Simulation summary

We ran GGA-PBE on the VReSi4 (100) surface (C2/m) (11.6 Å thick film) and found that its surface energy is 2.32 J/m².
We ran GGA-PBEsol on a freestanding sheet of In2Ga4Se3Te2S and found that its computed band gap is 1.79 eV.
When ordered Sn0.5Si0.5O2 (P21/c) is calculated with PET-MAD-S 1.6 (machine-learned potential), the volume is 9.8 Å³ per atom.
When As substituting for Se in Mg2Zn2S3Se (P3m1) (1 in 4) is calculated with GGA-PBEsol, the lattice constant a is 3.924 Å, the lattice constant c is 12.98 Å, the mean distance from the doped site to its 4 nearest neighbours is 2.407 Å and the change in volume per atom is -0.116 %.
We ran rVV10 on the neutral Te_i defect in ordered MoS0.75Te1.25 (Cm) (24-atom supercell, referenced to the pure elements) and found that its defect formation energy is 2.88 eV.
We ran HSE06@PBE on the (010) surface of SiGe (Pmm2) (5.9 Å film, hydrogen-capped) and found that its electron affinity is 2.89 eV.
When NiSi (Pmmn) is calculated with rSCAN (remark: doubtful: it includes the strain energy of another functional's geometry), the energy of formation is -0.39 eV per atom. In the lab, NiSi (Pnma) shows a formation enthalpy of -89.9 kJ/mol, or -0.466 eV/atom (298 K).
When the tetragonal SiS2 (110) surface (9.5 Å thick film) is calculated with GGA-PBEsol, the computed band gap is 2.40 eV.
We ran GGA-PBE on Li2MgAg4Zn (R-3m) (remark: without LO-TO splitting) and found that its top optical phonon is 326 cm⁻¹.
When the CaCu2Si2 (100) surface (I4/mmm) (4.1 Å thick film) is calculated with MACE-MPA-0 (machine-learned potential), the surface energy is 1.08 J/m².
When the (001) surface of LiZn (Fd-3m) (5.9 Å film) is calculated with rSCAN (remark: doubtful: it includes the strain energy of another functional's geometry), the surface energy is 0.89 J/m².
When the P_Te defect in SnGeSeTe (R3m) (1 in every 7 substituted) is calculated with r2SCAN meta-GGA (remark: doubtful: it includes the strain energy of another functional's geometry), the substitution energy is 0.89 eV.
We ran SevenNet-l3i5 (machine-learned potential) on the I_Te defect in Ge4S2SeTe (Pm) (1 in every 4 substituted) (remark: doubtful: it includes the strain energy of another functional's geometry) and found that its substitution energy is -0.06 eV.
We ran DFT-LDA on the (110) surface of zinc-blende ZnSe (F-43m) (12.0 Å film) and found that its electron affinity is 4.32 eV. In the lab, the (110) surface of ZnSe (F-43m) shows an electron affinity of 4.12 eV ((110) face, photoemission ionisation energy minus band gap).
We ran GGA-PBEsol on Zn substituting for In in YSc2InN4 (I-4m2) (under -0.75% of biaxial strain in the (001) plane, 1 in 5) and found that its substitution energy is 1.02 eV.
We ran MACE-MPA-0 (machine-learned potential) on inverse Heusler Cr2CoAl and found that its volume is 11.9 Å³ per atom.
When the neutral Cd_Te defect in CdTe (P3m1) (36-atom supercell) is calculated with GGA-PBEsol (remark: doubtful), the net spin moment of the cell is 0.247 μB and the largest spin moment on one atom is 0.032 μB.
We ran GGA-PBEsol on the RuIrNiSi6 (100) surface (Imm2) (7.8 Å thick film) and found that its mean distance to the nearest neighbour is 2.350 Å, its distance between the film's outermost nuclei is 5.852 Å and its shortest distance between two atoms is 2.285 Å.
When the neutral V_Mg defect (site 3 of 3) in Mg5ZnO6 (Cmmm) (24-atom supercell) is calculated with PBE+D3 (remark: doubtful: the moment doesn't fit the electron count, so bands are partly filled on this k-mesh), the net spin moment of the cell is 1.688 μB and the largest spin moment on one atom is 0.177 μB.
When Ga3Al3As4P2 (P1) is calculated with revPBE+D3(BJ) (remark: doubtful: it includes the strain energy of another functional's geometry), the energy of mixing from GaAlAs2 and GaAlP2 in the Cm structure is 0.313 meV/atom.
We ran rVV10 on a slab model of the (001) surface of PdAs2 (film thickness ~9 Å) and found that its work function is 4.98 eV.
We ran WC on zinc-blende SnC (remark: doubtful: it includes the strain energy of another functional's geometry) and found that its energy of formation is 0.82 eV per atom.
We ran PBE+D3(BJ) on a sheet of W4SeS7 (R3m) (2 layers) and found that its mean distance to the nearest neighbour is 2.419 Å, its height between the outermost atoms is 9.430 Å and its mean spacing of the layers is 6.117 Å.
We ran PET-OMat-S (machine-learned potential) on the InScO3 (001) surface (C2/m) (6.6 Å thick film) and found that its surface energy is 0.66 J/m².
When a sheet of CrCoS2Br2 is calculated with GGA-PBEsol, the largest spin moment on one atom is 2.792 μB.
When the monoclinic ZrO2 (010) surface (P21/c) (7.9 Å thick film) is calculated with PET-OMat-S (machine-learned potential), the surface energy is 2.19 J/m². Experimentally, ZrO2 (monoclinic, P21/c) has a mean surface energy of 3.4 J/m² (surface enthalpy, anhydrous surface, averaged over facets, calorimetry on nanoparticles).
We ran PET-OMAD-S (machine-learned potential) on Ga4PAs2Sb (Cm) and found that its volume is 23.3 Å³ per atom.
We ran GGA-PBE on tetragonal HfO2 and found that its computed smallest direct gap is 4.755 eV. In the lab, HfO2 (monoclinic, P21/c) shows a smallest direct gap of 5.61 eV (powder, 300 K, diffuse reflectance).
We ran r²SCAN+rVV10 on the rock-salt CdO (001) surface (4.7 Å thick film) and found that its ionization potential is 5.01 eV.
When NaLiTaNbO6 (R3) is calculated with DFT-LDA, the transverse speed of sound in a polycrystal is 3.607 km/s and the elastic Debye temperature is 537.0 K.
When the Cd2ZnSe3 (100) surface (I-4m2) (4.3 Å thick film) is calculated with PET-OMAD-S (machine-learned potential), the surface energy is 0.30 J/m².
We ran DFT-LDA on SiGe3 (P-4m2) and found that its bulk modulus is 79 GPa.